[r2SCAN meta-GGA] tetragonal ordered Mg₂Hf₀.₂₅Zr₀.₇₅Pb (space group I4/mmm, no. 139): density = 6.980 g/cc, mean nearest-neighbour (NN) spacing = 3.110 Å, lattice parameter along the a axis = 8.809 Å, lattice constant c = 9.046 Å, mean interatomic distance between hafnium and its 12 nearest neighbouring atoms = 3.138 Å, mean interatomic distance between zirconium and its 12 nearest neighbouring atoms = 3.144 Å
[DFT (PBEsol)] orthorhombic ScInZnSe₃ (space group Cmcm, no. 63): hole effective mass m_h* harmonically averaged over directions = 1.219 m0, G_VRH = 15.32 GPa, E_VRH = 39.91 GPa, polycrystalline Poisson's ratio ν (Hill average) = 0.303, polycrystalline longitudinal sound velocity = 3.146 km/s
[DFT-LDA] tetragonal RbLiTe (space group P4/nmm, no. 129): average volume per atom = 29.7 Å^3/atom
[r2SCAN meta-GGA] rhombohedral CrGa₂AlO₆ (space group R3, no. 146): lattice parameter along the a axis = 4.932 Å, lattice constant c = 13.35 Å
[WC] orthorhombic TlKS (space group Pnma, no. 62): photon energy at which the absorption coefficient reaches 10 μm⁻¹ = 2.311 eV, reflectance R at λ = 589 nm = 27.59 %, refractive index at 589 nm = 3.192, Im(ñ) at 589 nm = 0.243, refractive index at 193 nm = 1.051, Im(ñ) at 193 nm = 1.165
[HSE06 hybrid DFT] Ca2Al2O5 (space group Ima2), Rh substituting for Ca, 1 in 8: calculated widest DOS gap near the Fermi level E_F = 3.559 eV, calculated HOMO-LUMO energy gap ΔE_HL = 3.559 eV, total spin magnetic moment of the cell = 1 μ_B, maximum atom-resolved spin moment = 0.665 μ_B
[DFT-LDA] rhombohedral KBiSeTe (space group R3m, no. 160): calculated bandgap energy = 1.05 eV
[MACE-MPA-0+D3(BJ) (machine-learned potential)] 6H-lead diiodide, freestanding sheet, layer count 1: ΔH_f = -0.89 eV/atom
[r2SCAN meta-GGA] orthorhombic TaPt (space group Pmma, no. 51): electronic density of states near the Fermi level (within about 0.4 eV) = 0.508 states/eV per atom
[r²SCAN+D3(BJ)] tetragonal CaZn₄Ge₃ (space group P4/mmm, no. 123), neutral oxygen interstitial, 32-atom supercell, referenced to the pure elements: formation energy E_f = -0.53 eV
[HSE06 hybrid DFT] orthorhombic nickel molybdate (NiMoO₄) (space group Cmcm, no. 63): maximum atom-resolved spin moment = 1.755 μ_B [lab value: NiMoO4 (C2/m): ordered moment = 1.45 μB (for Ni, 1.5 K, neutron powder diffraction)]
[HISS] cubic Ti₃NbN₄ (space group Pm-3m, no. 221), substitutional iron on the titanium site, sublattice concentration 1/12: spin polarisation in the vicinity of the Fermi level = -16.54 %, maximum atom-resolved spin moment = 3.532 μ_B
[HSE06 hybrid DFT] tetragonal LaRhNiSi₂ (space group P4/nmm, no. 129): electronic density of states near the Fermi level (within about 0.2 eV) = 0.258 states/eV per atom
[HSE06 hybrid DFT] delafossite copper gallium oxide (space group R-3m, no. 166): calculated widest DOS gap near the Fermi level E_F = 2.422 eV, calculated HOMO-LUMO energy gap ΔE_HL = 2.422 eV [lab value: band gap = 2.55 eV (powder, optical absorption)]
[rev-vdW-DF2] trigonal TiPt₄S₃Se₇ (space group P3m1, no. 156), substitutional arsenic on the sulfur site (site 1 of 3), sublattice concentration 1/9: electronic density of states near the Fermi level (within about 0.4 eV) = 0.253 states/eV per atom
[r2SCAN meta-GGA] rhombohedral Fe₃SnGe(10-11) surface (space group R-3m, no. 166), thickness t = 12.7 Å (remark: doubtful): E_vac − E_F = 4.61 eV